First-principles data

| compound | space group | system | theory | average volume per atom [Å3/atom] | measured |
|---|---|---|---|---|---|
| BiCl3 (bismuth chloride) | Pm-3m, No. 221 | under biaxial strain of -2% in the (001) plane | DFT-PBE | 38.6 | unstrained BiCl3 (Pna21): volume 27.58 Å³/atom (diffraction) |
| Na2SnWO6 | R-3, No. 148 | under biaxial strain of +0.75% in the (0001) plane | DFT-PBEsol | 11.9 | - |
| R8 silicon | R-3, No. 148 | under biaxial strain of +1% in the (0001) plane | SCC-DFTB (tight binding) | 18.4 | unstrained Si (Fd-3m): volume 20.02 Å³/atom (298 K, diffraction) |
| double perovskite Cs2CuBiCl6 | - | at 4 gigapascals | DFT-PBEsol | 25.5 | - |